Computed values

Within SevenNet-l3i5 (machine-learned potential), monoclinic Sr2ThLi2Te5 [C2/m] is found to have a heat of formation of -1.36 eV/atom.
Within hybrid DFT (HSE06), tetragonal CuCd2GaSe4 [I-4] (-2.4% biaxial strain in the (110) plane) is found to have a unit cell dimension c of 11.38 Å, a theoretical density of 5.669 g/cm³, an avg. NN distance r_NN of 2.467 Å, a smallest first-neighbour distance of gallium of 2.406 Å, a longest Ga bond length in the first coordination shell of 2.421 Å and an out-of-plane strain ε_⊥ for the (110) orientation of 2.139 %.
monoclinic MgZn3S2Se2 [Pm] was studied in DFT (r2SCAN) (remark: without LO-TO splitting), where its highest Γ-point phonon frequency equals 350 cm^-1.
cubic TiCo2Ge [Fm-3m] was studied in r2SCAN+SOC, where its net magnetization equals 0.50 μ_B/atom. Experiment gives it a saturation moment per atom of 0.485 μB (L2_1).
Within DFT (r2SCAN), orthorhombic RbCu2VS4 [Ama2] is found to have a V/N of 22.9 Å3/atom. Measurements on it find a volume of 22.71 Å³/atom (293 K, diffraction).
Within BEEF-vdW, hexagonal KScTe2 [P63/mmc] is found to have a heat of formation of -1.26 eV/atom.
orthorhombic LaAgO3 [Ama2] was studied in DFT (PBEsol), where its V/N equals 14.7 Å3/atom.
FrRbKH3 [C2/m] was studied in DFT (r2SCAN), where its hole eff. mass (directional harmonic avg.) equals 0.874 mₑ, its highest zone-center phonon frequency of the computed cell equals 749.6 cm^-1 and its formation energy referenced to the P-3m1 phases of FrK2H3 and FrRb2H3 equals 2.610 meV per atom.
ScAlN2 [P4/mmm] (+1.2% biaxial strain in the (001) plane) was studied in DFT (r2SCAN) (remark: without LO-TO splitting), where its highest Γ-point phonon frequency equals 663 cm^-1.
Within DFT (PBEsol), monoclinic In2SnBi2 [C2/m] (+0.5% biaxial strain in the (100) plane) is found to have a V/N of 28.5 Å3/atom.
Within DFT (PBEsol), ScInW2O8 [P-3m1] (at 2 GPa) (remark: without LO-TO splitting) is found to have a highest Γ-point phonon frequency of 1010 cm^-1.
Within Stillinger-Weber (force field), wurtzite zinc sulfide (-1% biaxial strain in the (10-10) plane) is found to have a V/N of 19.6 Å3/atom. When unstrained ZnS (P63mc) is measured, the volume is 19.81 Å³/atom (diffraction).
Within r2SCAN+D3(BJ), monoclinic Hg2Te2SeS3 [Cm] is found to have a hole eff. mass (directional harmonic avg.) of 0.799 mₑ and a highest zone-center phonon frequency of the computed cell of 338.5 cm^-1.
Ti4N3 [I4/mmm] was studied in DFT (LDA) (remark: doubtful: it includes the strain energy of another functional's geometry), where its heat of formation equals -1.93 eV/atom.
Within AM05, half-Heusler titanium cobalt antimonide [F-43m] (-0.75% biaxial strain in the (001) plane) (remark: doubtful) is found to have a hole eff. mass (directional harmonic avg.) of 0.766 mₑ. Measurements on unstrained TiCoSb (half-Heusler C1b, F-43m) find a hole mass of 1.9 m_e (single crystal, heavy holes, ARPES).
Within rVV10, orthorhombic B4P3N [Imm2] (+3% biaxial strain in the (010) plane, other dimensions held) is found to have a strain energy of 43.49 meV per atom and a direction-averaged in-plane stress σ_ip (positive for tension) of 14.48 GPa.